Simulation summary

PBE+U gives Mo2MnO7 [R-3] (remark: the magnetic order is undecided) a largest local moment of 4.25 μB, a saturation magnetisation μ_0M_s of 0.00 T and an energy change from FM to the most stable non-FM ordering of 0.0 meV per magnetic atom. r2SCAN gives Co2CaB2 [P6_222] a net spin moment of 0.00 μB per atom. DD-r2SCANH with spin-orbit coupling gives ScLiBr4 [P2] a DD-r²SCANH Eg(min. direct) − Eg(fundamental) of 0.14 eV. HSE06 gives Pb4NaCs3 [Cmcm] a calculated band gap of 0.88 eV. r2SCAN gives CaCO3 [C2/c] an elastic shear modulus of 31 GPa and an E of 82 GPa. In experiments on CaCO3 (R-3c), the shear modulus is 31.8 GPa and the Young's modulus is 88.3 GPa (polycrystal, pressed powder compact, 8 um particles, extrapolated to zero porosity, beam bending). r2SCAN gives Cu6BaO8 [Cmmm] a net spin moment of 0.00 μB per atom. r2SCAN+U predicts that MnNaF5 [Immm] has a volume per atom of 13.7 Å3/atom. r2SCAN+rVV10 gives Fe5TiSi2 [R-3m] a net spin moment of 0.50 μB per atom. an optimally tuned hybrid with spin-orbit coupling gives wolframite TaInO4 a calculated band gap of 5.91 eV. r2SCAN gives GaTlNa2S4 [I-4] a volume per atom of 25.3 Å3/atom. r2SCAN+rVV10 gives PaCsTe3 [P6_3/mmc] a net spin moment of 0.00 μB per atom. r2SCAN+U predicts that KMnMoF6 [Pmmm] has a largest local moment of 4.23 μB, a saturation magnetisation μ_0M_s of 0.00 T and an energy change from FM to the most stable non-FM ordering of -17 meV per magnetic atom. r2SCAN+rVV10 gives Si6C8N3F15 [P3] a calculated band gap of 0.18 eV. r2SCAN+U gives VMnKO4 [R-3] a volume per atom of 15.9 Å3/atom. In the lab, VMnKO4 (P21/c) shows a volume of 14.10 Å³/atom (293 K, diffraction). r2SCAN gives HfRb2S3 [C2/m] a D_calc of 4.52 g cm⁻³, an energy above the convex hull of competing phases of 76 meV/atom and an atomization energy per atom of 4.45 eV atom⁻¹. PBE gives BeLiSi3N5 [P2_1] a volume per atom of 9.2 Å3/atom. HSE06 predicts that Ag3AsSe3 [R3c] has a calculated lowest direct bandgap of 1.87 eV. HSE06 gives AgNdSe2 [P-42_1m] (remark: 4f levels left out) a calculated band gap of 1.79 eV. r2SCAN predicts that In2Pt3Mg3Nd [Amm2] (remark: 4f levels left out) has a calculated band gap of 0.00 eV. r2SCAN+rVV10 gives Hg2PbCl6 [P-31m] a formation enthalpy of -1.00 eV atom⁻¹. PBE predicts that Sn4Cu4Er3 [Immm] (remark: 4f moments left out) has a net spin moment of 0.00 μB per atom. HSE06 predicts that HgHfP2O8 [C2/m] has a net spin moment of 0.00 μB per atom. HSE06 gives Pd2MnF6 [R3] a formation enthalpy of -1.84 eV atom⁻¹. r2SCAN+U gives Fe3TiO6 [P1] a largest local moment of 3.95 μB and an energy change from FM to the most stable non-FM ordering of -91.4 meV per magnetic atom. r2SCAN+rVV10 gives Tl4CO3Cl2 [Amm2] a D_calc of 7.07 g cm⁻³, an energy above the convex hull of competing phases of 33 meV/atom and an atomization energy per atom of 4.03 eV atom⁻¹. HSE06 predicts that TiOSe [P4/nmm] has a calculated band gap of 1.19 eV. PBE predicts that Mg5B14 [P6/mmm] has a formation enthalpy of -0.07 eV atom⁻¹. r2SCAN+U predicts that Mo2O5 [Fddd] has a D_calc of 4.28 g cm⁻³ and an energy above the convex hull of competing phases of 117 meV/atom. r2SCAN gives Li2NaRbO2 [P4/nmm] a net spin moment of 0.00 μB per atom. r2SCAN+rVV10 gives Al(SeO3)Br·6H2O [R3] a net spin moment of 0.00 μB per atom. r2SCAN gives FeMg2CaH8 [P-3m1] a calculated band gap of 2.47 eV. r2SCAN gives SnNi2Sb [P-6m2] a formation enthalpy of -0.26 eV atom⁻¹.